Calculated properties

Crystal, Space group, Case, Method, Remark, Result, measured
CaAl2Si2, P-3m1, -, PET-MAD-S 1.6 (machine-learned potential), -, volume 21.2 Å³ per atom, volume 21.11 Å³/atom (diffraction)
InAlP2, P-4m2, -, r2SCAN+D3(BJ), doubtful: it includes the strain energy of another functional's geometry, formation energy -0.52 eV per atom, -
corundum-type gallium oxide(0001) surface, -, slab thickness = 6.7 Å, HSE06@PBE, -, computed smallest direct gap 4.811 eV, "bulk Ga2O3 (corundum, R-3c): smallest direct gap 5.32 eV"
CoAg(11-20) surface, R-3m, slab thickness = 8.1 Å, GGA-PBE, -, mean distance to the nearest neighbour 2.506 Å; distance between the film's outermost nuclei 7.122 Å; shortest distance between two atoms 2.286 Å, -
CdHgSe2, P3m1, "(11-20) surface, 4.4 Å film", MACE-MPA-0 (machine-learned potential), -, surface energy 0.13 J/m², -
Al2SeS, P-6m2, "neutral Al-on-S antisite (Al_S), 72-atom supercell, elemental reference states", PBE+D3, doubtful: it includes the strain energy of another functional's geometry, formation energy 4.58 eV, -
face-centered cubic palladium, -, -, GGA-PBE, -, volume 15.3 Å³ per atom, volume 14.75 Å³/atom (diffraction)
Li2NbBiO6, R3, "Mo substituting for Nb, 1 in 4", GGA-PBE, "doubtful: the moment doesn't fit the electron count, so bands are partly filled on this k-mesh", net spin moment of the cell 0.552 μB; largest spin moment on one atom 0.040 μB, -
Co2NiSi6(100) surface, I4/mmm, slab thickness = 5.6 Å, PET-OMAD-S (machine-learned potential), "doubtful: the cells may differ in a second way, such as a distortion that only some of them made, so their differences needn't come from the stated change", surface energy 1.82 J/m², -
PbSiGe2(010) surface, Pmn2_1, slab thickness = 8.5 Å, GGA-PBE, -, mean distance to the nearest neighbour 2.487 Å; distance between the film's outermost nuclei 6.806 Å; shortest distance between two atoms 2.361 Å, -
LiBC5, Amm2, -, GGA-PBE, -, density of states within about 0.2 eV of the Fermi level 0.022 states/eV per atom, -
AlInGa2Sb4, P-42m, -, r²SCAN, -, computed band gap 0.45 eV, -
SiO2 (silica), C222_1, "(110) surface, slab thickness = 4.3 Å", PBE+D3(BJ), -, ionization energy 8.33 eV, SiO2 (amorphous): ionisation energy 9.4 eV
GeCrTe3, R-3, -, PET-OMat-S+D3(BJ) (machine-learned potential), -, volume 26.4 Å³ per atom, "volume 27.36 Å³/atom (270 K, diffraction)"
As2Si3O9, P63/m, "sheet, 1 layer", DFT-LDA, -, hole mass (harmonic mean over directions) 7.069 m_e, -
BN, P-6m2, "neutral N vacancy (site 1 of 2), 36-atom cell", optB88-vdW, -, computed widest gap near the Fermi level 2.409 eV; computed gap between filled and empty levels 0.000 eV, undoped BN (P-6m2): optical gap 6.04 eV (deep-UV cryogenic micro-photoluminescence of the exciton)
orthorhombic indium monosulfide(010) surface, Pnnm, slab thickness = 5.3 Å, WC, doubtful: it includes the strain energy of another functional's geometry, surface energy 0.60 J/m², -
monoclinic GaAlO3, C2/m, "(001) surface, 11.1 Å film", GGA-PBEsol, -, surface energy 1.31 J/m², -
ZrGeO4 (zirconium germanate), Cmmm, -, rigid-ion Morse (force field), -, lowest optical phonon at the zone centre (negative if imaginary) 137.5 cm⁻¹, -
TiTaRu2(110) surface, Fm-3m, slab thickness = 6.6 Å, LDA (VWN), doubtful, density of states within about 0.2 eV of the Fermi level 0.758 states/eV per atom, -
Mo3VS8, P-6m2, "Br substituting for S (site 2 of 4), 12.5% Br", LDA (VWN), doubtful, density of states within about 0.4 eV of the Fermi level 0.101 states/eV per atom, -
WSTe, P-6m2, "neutral Te-on-W antisite (Te_W) (next to 6 S), cell size N_atoms = 24", PBE+D3(BJ), -, mean outward shift of the defect site's first shell of neighbours 0.138 Å; largest shift of a host atom 0.144 Å, -
scheelite-type hafnium silicate(001) surface, -, slab thickness = 10.5 Å, RPBE, -, electron affinity 2.65 eV, -
HfTeS2, -, "Cl-for-Te substitution (Cl_Te) in a sheet, doped with 25% chlorine", DFT-LDA, doubtful, work function 5.38 eV, -
Sc2SeTe2, -, free-standing 2D crystal, GGA-PBEsol, -, lattice constant a 4.006 Å; height between the outermost atoms 6.651 Å, -
TiSi (titanium monosilicide), Cmmm, "(010) surface, slab thickness = 12.3 Å", GGA-PBE, -, density of states within about 0.2 eV of the Fermi level 0.695 states/eV per atom, -
MgCdZn2S4, Cm, "(010) surface, 9.8 Å film", GGA-PBEsol, -, ionization energy 6.17 eV, -
Ti2GeSi3(001) surface, P2/c, slab thickness = 6.4 Å, GGA-PBEsol, -, surface energy 2.02 J/m², -
Ag2CuSn(100) surface, Pmn2_1, slab thickness = 6.9 Å, vdW-DF, -, computed band gap 0.00 eV, -
RbKPtCl6, F-43m, -, PET-OMat-S (machine-learned potential), -, bulk modulus 11 GPa, -
PbSnS2(010) surface, Amm2, slab thickness = 10.3 Å, r²SCAN, -, mean distance to the nearest neighbour 2.585 Å; distance between the film's outermost nuclei 8.201 Å; shortest distance between two atoms 2.417 Å, -
ScBi2FeO6, R3, "Ti-for-Bi substitution (Ti_Bi) (site 2 of 2), substituted fraction x = 1/6", GGA-PBEsol, -, lattice constant a 5.561 Å; lattice constant c 14.07 Å; mean distance from the doped site to its 6 nearest neighbours 2.013 Å; change in volume per atom -2.887 %, -